Computed values

Compound & Symmetry & experimental value & Functional & Result \\
\hline
Cs$_4$KF$_5$ & R$\bar{3}$m & - & HSE06 & calculated smallest direct gap 7.55 eV; calculated density 4.24 g/cm3; energy relative to competing phases 15 meV/atom \\
LiBiSCl$_2$ & Cmcm & - & HSE06 & calculated smallest direct gap 3.19 eV \\
Li$_3$SCl & R$\bar{3}$m & - & HSE06 & calculated smallest direct gap 5.48 eV \\
K2AgSbCl6 & Fm-3m & - & HSE06 & calculated smallest direct gap 3.24 eV \\
Cs$_2$Ni$_3$S$_4$ & Fmmm & - & HSE06 & calculated smallest direct gap 2.80 eV \\
rubidium iodide & F$\bar{4}$3m & RbI (rock salt, Fm-3m): band gap = 6.3 eV (mostly low-temperature values) & HSE06 & calculated smallest direct gap 4.83 eV \\
Ba2ScVO6 & Cmc21 & - & HSE06 & calculated smallest direct gap 4.36 eV \\
A-site-ordered perovskite LaMn$_3$Cr$_4$O$_{12}$ & - & - & PBE & calculated smallest direct gap 1.12 eV \\
LuSCl & P6$_3$mc & - & HSE06 & calculated smallest direct gap 4.80 eV \\
potassium metathioborate & I$\bar{4}$2d & - & HSEsol & calculated smallest direct gap 3.91 eV; calculated density 2.60 g/cm3; energy relative to competing phases 171 meV/atom \\
Rb$_2$NiF$_5$ & P4/mmm & - & HSE06 & calculated smallest direct gap 3.71 eV; calculated density 3.61 g/cm3 \\
CuTaO$_3$ & R$\bar{3}$c & band gap = 2.23 eV (powder, diffuse reflectance) & HSE06 & calculated smallest direct gap 2.14 eV \\
Bi2Ge5As2Te11 & R3m & - & HSE06 & calculated smallest direct gap 0.54 eV \\
KCaBi & Pnma & - & HSE06 & calculated smallest direct gap 1.51 eV \\
Li2ZnGeS4 & Pc, #7 & band gap = 3.49 eV (β, monoclinic) & HSE06 & calculated smallest direct gap 4.02 eV \\
Na$_2$AuSb & Cmcm & - & HSEsol & calculated smallest direct gap 0.65 eV; calculated density 5.97 g/cm3; energy relative to competing phases -51 meV/atom \\